formula & symmetry & case & theory & remark & result & experiment \\
\hline
orthorhombic perovskite CaMnO$_{3}$(100) & - & - & r²SCAN & - & semilocal electron affinity 5.27 eV; semilocal ionisation energy 6.65 eV & - \\
BaIrO3 & C2/c & - & r2SCAN+rVV10 & the magnetic order is undecided & net moment 0.2 μB/atom & BaIrO3 (9-layer polytype, C2/m): saturation moment per atom = 0.006 μB (5 K, magnetisation) \\
Rb2MgSnTe4 & I-42m & - & r2SCAN+rVV10 & - & volume 36 Å³/atom & - \\
Pt$_{3}$Sc$_{2}$Sr & P4/mmm & - & r²SCAN & - & shear modulus 37 GPa; Young's modulus 99 GPa & - \\
AgSr$_{2}$Zn$_{7}$ & P$\bar{4}$m2 & - & r2SCAN+rVV10 & - & energy of formation -0.2 eV/atom & - \\
HfO$_{8}$Sn$_{3}$ & P2 & - & HSE & - & calculated least direct gap 4.16 eV; calculated band gap with spin-orbit coupling 4.10 eV & - \\
O$_{10}$Sn$_{3}$Ti$_{2}$ & Cmm2 & - & HSE & - & calculated least direct gap 3.65 eV; calculated band gap with spin-orbit coupling 3.65 eV; density 5.98 g/cm³; energy above competing phases 39 meV/atom & - \\
MgRh3 & Imm2 & (101) surface & GGA-PBEsol & - & surface energy 2.0 J/m2 & - \\
Al$_{4}$Ru(112) & P$\bar{4}$2$_{1}$c & - & r²SCAN & - & surface energy 1.4 J/m2 & - \\
ScHf4TaGe4 & P4/m & (110) surface & GGA-PBEsol & - & surface energy 1.9 J/m2 & - \\
MgCr2S4 & Fd-3m & - & r2SCAN+rVV10 & - & net moment 0.9 μB/atom & - \\
Mg$_{3}$SSe$_{2}$ & Cc & - & derived from HSE06, and from the study of self-trapping (r2SCAN+rVV10, with the carrier's self-interaction removed), with any spin-orbit correction & - & calculated band gap, with any spin-orbit shift, less the depth of the self-trapped hole's level 3.15 eV & - \\
CdZn3Te4 & P-43m & interstitial Cl & r2SCAN+rVV10 & with the framework broken & binding energy of one added Cl atom -0.63 eV & - \\
Y2InSn3 & Cmmm & (131) surface & r²SCAN & - & surface energy 0.8 J/m2 & - \\
orthorhombic CdCu$_{2}$GeS$_{4}$ & - & - & a fit to the RPA's screening (on r2SCAN's bands) & - & inverse range of the screening 1.27 Å⁻¹ & - \\
TaWN2 & P-6m2 & - & r²SCAN & - & energy of formation -0.7 eV/atom & - \\
La$_{3}$RuTl & P6$_{3}$/m & - & r²SCAN & - & net moment 0.0 μB/atom & - \\
AsGaSZn & R3m & - & r²SCAN & - & binding energy of a hydrogen-like donor 14.9 meV; orbital radius of a hydrogen-like donor 44.1 Å; static permittivity that screens a point charge 11.0 & - \\
Ag$_{4}$Al$_{2}$Zn$_{3}$ & P$\bar{1}$ & interstitial He (He$_{\mathrm{i}}$) & r²SCAN & with the framework broken & binding energy of one added He atom -2.92 eV & - \\
Al$_{6}$C$_{12}$OTa$_{18}$ & P$\bar{6}$2m & ISPIN = 1 & r²SCAN & - & energy of formation -0.7 eV/atom & - \\
Y2FeCrO6 & P21/c & - & HSE & - & calculated least direct gap 3.53 eV & - \\
Ti47In16Sn & Cm & - & r²SCAN & the magnetic order is undecided & net moment 0.0 μB/atom & - \\
NiSiY(101) & Pnma & - & r²SCAN & on (101), N next to Y, H to Ni and Y & barrier to splitting adsorbed NH3 in r2SCAN 0.58 eV; energy of NH3's fragments side by side in r2SCAN -1.52 eV; transition-state energy for splitting NH3 in r2SCAN -0.387 eV & - \\
KNa$_{3}$O$_{5}$W & C2/m & - & r²SCAN & - & energy of formation -2.2 eV/atom & - \\